Computed values

1. Ag3Cd2SbO6 (space group C2/m): MACE-MPA-0 (machine-learned potential) shear modulus (Hill average) 24.14 GPa, Young's modulus (Hill average) 66.32 GPa, Poisson's ratio (Hill average) 0.374, longitudinal speed of sound in a polycrystal 4.232 km/s, transverse speed of sound in a polycrystal 1.900 km/s, elastic Debye temperature 254.0 K
2. VPd3 (space group P63/mmc): DFT-LDA bulk modulus 234 GPa [lab value: VPd3 (I4/mmm): bulk modulus 180.3 GPa (ultrasonic sound velocities at 10 MHz)]
3. Mn6FeGaN2 (space group Fm-3m): r²SCAN (remark: doubtful) volume 12 Å³ per atom
4. ZrPd5Ga (space group P4/mmm), ε_[001] = -1%, uniaxial: HSE volume 16 Å³ per atom
5. wurtzite MgTe, +3.6% [1-100]/[11-20] shear strain: DFT-LDA computed band gap 2.1 eV [lab value: unstrained MgTe (β, wurtzite, P63mc): band gap 3.49 eV (direct)]
6. C5H10CdN4O4S2 (space group P212121), at 2 GPa: rVV10 (remark: doubtful: two programs disagree under rVV10) hole mass (harmonic mean over directions) 6.388 m_e
7. Cd3Mg5Te8 (space group R3m): HSE computed smallest direct gap 2.155 eV
8. WNb2S4Se2 (space group P3m1), ε_biax = +4.5% in the (0001) plane: GFN1-xTB (tight binding) (remark: doubtful: it relaxed to a cell whose proportions differ from the given one's by over 8%) density of states within about 0.2 eV of the Fermi level 1.103 states/eV per atom, energy relative to the unstrained cell 32.44 meV/atom, mean in-plane stress, positive in tension 5.993 GPa
9. Sn5STe4 (space group R-3m): N12 computed band gap 0.0 eV
10. BaIrPbO6 (space group P312): GGA-PBEsol (remark: doubtful) volume 16 Å³ per atom
11. MgNi2Al (space group P4/mmm): DFT-LDA density of states within about 0.2 eV of the Fermi level 0.486 states/eV per atom, mean Fermi velocity 5.128 10⁵ m/s
12. In4GaAlSb6 (space group Cm): PET-MAD-S 1.6 (machine-learned potential) lowest optical phonon at the zone centre (negative if imaginary) 38.85 cm⁻¹
13. CrV2ZnN (space group P4/mmm): r²SCAN (remark: doubtful) elastic constant C44 71.81 GPa, largest spin moment on one atom 2.253 μB
14. HfSn3O8 (space group P2), at 6 GPa: GGA-PBEsol (remark: doubtful) hole mass (harmonic mean over directions) 2.383 m_e
15. ZrSiC2 (space group P63mc): PET-OMAD-S (machine-learned potential) shear modulus (Hill average) 57.49 GPa, Young's modulus (Hill average) 153.9 GPa, elastic constant C11 269.8 GPa, elastic constant C12 80.27 GPa, elastic constant C13 117.5 GPa, elastic constant C33 256.8 GPa
16. PuGaSn (space group P6/mmm): r²SCAN reflectance at 589 nm 60.21 %, refractive index at 589 nm 3.851, extinction coefficient at 589 nm 3.896, refractive index at 193 nm 0.984, extinction coefficient at 193 nm 2.366